crystal  symmetry  case  method  remark  highest Γ-point phonon frequency [cm-1]  expt.
AgGeSeS2  C2/m, #12  biaxially strained by +3% in the (001) plane, cell otherwise fixed  r2SCAN+D3(BJ)  without LO-TO splitting  394  -
Mg4ZrAg  P4/mmm, #123  -  PBEsol  without LO-TO splitting  259  -
InGa5ScP7  R3m, #160  -  PBEsol  without LO-TO splitting  393  -
Pb2Cd2S3Te  Cm, #8  -  HSE06  without LO-TO splitting  239  -
InAl2N3  P-3m1  +2% uniaxial strain along [1-100]  r2SCAN  without LO-TO splitting  722  -
Al4PAs2Sb  Pmm2, #25  -  LDA  without LO-TO splitting  420  -
Al2S2Se  Immm, #71  -  HSE06  without LO-TO splitting  400  -
ScHf3O2S2  P3m1, #156  -  SevenNet-0 (machine-learned potential)  doubtful: it relaxed to a cell whose proportions differ from the given one's by over 8%; without LO-TO splitting  386  -
MoPt2Co  P4/mmm, #123  -  HSE06  doubtful: differences from other cells or methods may come from unequal k-meshes, smearings or other settings; without LO-TO splitting  243  -
CaTi2O4-type MgAl2O4  -  +1.5% [100] uniaxial strain  PBEsol  without LO-TO splitting  786  unstrained MgAl2O4 (cubic spinel, Fd-3m): highest zone-centre phonon 768 cm⁻¹ (single crystal, confocal Raman)
In3NbTe2  I4/mmm, #139  constrained to the In3SbTe2 lattice  r2SCAN  without LO-TO splitting  168  -
BaB2SiTe6  P1, #1  constrained to the BaB2SiSe6 lattice  PET-MAD-S 1.6 (machine-learned potential)  without LO-TO splitting  632  -
B2PAs  P-4m2  -  PBEsol  without LO-TO splitting  756  -
YOs2P2  I4/mmm, #139  -  HSE12s  without LO-TO splitting  480  -
Ga3AlPAs3  Pmm2, #25  biaxially strained by +1.5% in the (001) plane, cell otherwise fixed  PBEsol  without LO-TO splitting  396  -
YScIn2N4  C2/m  -1.2% biaxial strain in the (001) plane  r2SCAN  without LO-TO splitting  603  -
PdAuNiSn2  P3m1  +1% biaxial strain in the (10-10) plane, other dimensions held  r2SCAN  without LO-TO splitting  199  -
Cs2ZnF4  I4/mmm, #139  constrained to the Fr2ZnF4 lattice  r2SCAN  without LO-TO splitting  392  -
YSc2In2N5  R-3m, #166  -  r2SCAN  without LO-TO splitting  619  -
Ge5Si2C  P3m1  +1.5% uniaxial strain along [11-20]  r2SCAN  without LO-TO splitting  743  -
BeZn4SSe4  R3m, #160  constrained to the BeCd4SSe4 lattice  PBEsol  without LO-TO splitting  423  -
α-B  R-3m  +0.75% uniaxial strain along [11-20]  r2SCAN  without LO-TO splitting  1187  -
Sr2Pt2GaGe  P4mm  -  optB88-vdW  without LO-TO splitting  168  -
Ba2CrTaSO5  I4mm, #107  -  SevenNet-0 (machine-learned potential)  not the ground state; without LO-TO splitting  640  -
Rh2AlSi2  P-3m1  -  PBEsol  without LO-TO splitting  381  -
LiVTe2  P6_3/mmc, #194  -  PBEsol  without LO-TO splitting  341  -
LiYPtPb  F-43m, #216  -  PET-OMat-S+D3(BJ) (machine-learned potential)  without LO-TO splitting  315  -
InSb  -  -  PBEsol  without LO-TO splitting  173  highest zone-centre phonon 180 cm⁻¹ (zinc blende, Raman spectroscopy)
h-BN  -  pressure: 2 GPa  rev-vdW-DF2  without LO-TO splitting  1348  BN (hexagonal, P63/mmc) at ambient pressure: highest zone-centre phonon 1370 cm⁻¹ (Lorentz oscillator parameters from literature infrared data)
gupeiite (Fe3Si)  -  -3.6% [110] uniaxial strain  r2SCAN  without LO-TO splitting  375  -
SrPb2O2I2  C2/m, #12  biaxially strained by +3% in the (001) plane  r2SCAN+rVV10  without LO-TO splitting  422  -
IrPS  P2_13, #198  +1.2% [001] uniaxial strain  HSE06  without LO-TO splitting  489  -